DFT (r2SCAN) run on D022 VNi3 (I4/mmm) finished: lattice constant a = 3.490 Å, cell parameter along the c axis = 7.130 Å, theoretical density = 8.682 g/cc, mean nearest-neighbour distance = 2.468 Å, shortest Ni–neighbor distance in the first coordination shell = 2.468 Å, largest Ni–ligand distance in the first coordination shell = 2.494 Å; vs experimental value: a = 3.522, c = 7.184 Å (diffraction)
DFT (r2SCAN) run on orthorhombic NbMo2Si6 (C222), under biaxial strain of +1% in the (001) plane finished: lattice constant a = 4.730 Å, b lattice parameter = 8.134 Å, cell parameter along the c axis = 6.507 Å, theoretical density = 6.013 g/cc, mean nearest-neighbour distance = 2.543 Å, shortest Nb–neighbor distance in the first coordination shell = 2.587 Å